First-principles data

InGaPAs (No. 5) (atomic ordering with C2 symmetry) was studied in LDA, where its theoretical VBM–CBM gap equals 0.32 eV. Within LDA, GaAl2PAs2 (No. 156) is found to have a theoretical VBM–CBM gap of 1.18 eV. Within r2SCAN, ThMoB4 (No. 65) is found to have an E_f of -0.60 eV per atom. SnGeSeTe (No. 6) was studied in r2SCAN+rVV10, where its average electron effective mass equals 0.26 m_0. Within PBEsol, TaVO5 (No. 10) (same cell size and shape as TaNbO5) is found to have an average distance from each atom to its closest neighbor of 1.857 Å and a mean distance d_avg of the 6 nearest atoms from the V site of 1.952 Å. As measured, unstrained BN (P63/mmc) has a volume of 9.04 Å³/atom (diffraction). Within rev-vdW-DF2, h-BN (under uniaxial strain of -2.4% in the [11-20] direction) is found to have a volume per atom of 8.7 Å3/atom. When Cs3Sb2Br9 (P-3m1) is measured, the volume is 37.80 Å³/atom (diffraction). trigonal Cs3Sb2Br9 was studied in WC, where its volume per atom equals 36.5 Å3/atom. Within PBEsol, NbCu (No. 166) is found to have an E_f of 0.26 eV per atom. Within PET-MAD-S 1.6 (machine-learned potential), PbSbAsO6 (P312) (-1% biaxial strain in the (0001) plane) is found to have a volume per atom of 13.7 Å3/atom. BaMn3Fe4O12 (No. 12) was studied in PBE+U, where its largest local spin magnetic moment μ_spin equals 4.230 μ_B. HfAlC2 (R-3m) (-1% biaxial strain in the (0001) plane) was studied in MACE-MPA-0 (machine-learned potential), where its total energy per atom referenced to zero strain equals 3.205 meV/atom and its mean biaxial stress (tension positive) equals -4.503 GPa. EuPtBi (No. 187) (under 2 GPa) was studied in r2SCAN (remark: doubtful: the cell isn't fully relaxed), where its volume per atom equals 24.8 Å3/atom. ZrSiC2 (No. 156) was studied in AM05 (remark: doubtful: it includes the strain energy of another functional's geometry), where its E_f equals 0.01 eV per atom. GeSiC2 (P3m1) (on the lattice of SnSiC2) was studied in PBE, where its theoretical VBM–CBM gap equals 1.64 eV. Within PBE, CrVO3 (No. 155) (ε_biax = +1% in the (0001) plane) is found to have a lattice parameter along the a axis of 4.973 Å, a c-axis length of 13.96 Å, a density of 5.032 g/cm^3, an average distance from each atom to its closest neighbor of 1.976 Å, a smallest first-neighbour distance of oxygen of 1.973 Å and a longest O–neighbour distance in the first coordination sphere of 2.052 Å. Experimentally, ZnCr2S4 (Fd-3m) has a saturation moment per atom of 0.8571 μB (single crystal, in a saturating field, 1.5 K, pulsed-field magnetisation). Within PW91, spinel ZnCr2S4 (Fd-3m) is found to have a magnetization M of 0.86 μ_B/atom. Within PBEsol, Na3CuO2 (No. 72) (ε_biax = -1.6% in the (001) plane) is found to have a total energy per atom referenced to zero strain of 3.232 meV/atom and a mean biaxial stress (tension positive) of -2.124 GPa. Within GW (G0W0@PBE), PbTiO3 (No. 38) (ε_biax = +1% in the (001) plane) is found to have a theoretical VBM–CBM gap of 4.02 eV. HfTi4S3Se7 (P3m1) (+1.2% biaxial strain in the (0001) plane) was studied in PBEsol (remark: doubtful), where its DOS within ~0.4 eV of E_F equals 0.263 states/eV per atom. Within PBEsol, HfTaCSi (No. 160) is found to have a volume per atom of 14.4 Å3/atom. Ag2PdSnO4 (I-4m2) was studied in PBEsol, where its DOS within ~0.2 eV of E_F equals 0.315 states/eV per atom. Ga2AlPAs2 (No. 119) was studied in r2SCAN, where its E_f equals -0.52 eV per atom. Experiment gives unstrained Fe0.5Ni0.5 (alloy, Fm-3m) a saturation moment per atom of 1.69 μB (experimental value quoted from Swartzendruber et al.). NiFe (No. 12) (under uniaxial strain of +1.6% in the [001] direction) was studied in PBEsol, where its magnetization M equals 1.63 μ_B/atom. Within PET-OMAD-S+D3(BJ) (machine-learned potential), Sn3ZrS4Se4 (No. 164) is found to have an E_f of -0.74 eV per atom.